First-principles data

crystal, symmetry, case, functional, result, lab value
ZrBr2, "P6_3/mmc, No. 194", carriers: holes, "a thermal average over PBEsol's bands (fitted to HSE06's, with spin-orbit coupling)", hole conductivity effective mass (HSE06 bands) 0.583 m_e, -
delafossite CuTaN2, R-3m, -, r2SCANh, volume 12 Å^3/atom, "volume = 12.38 Å³/atom (293 K, diffraction)"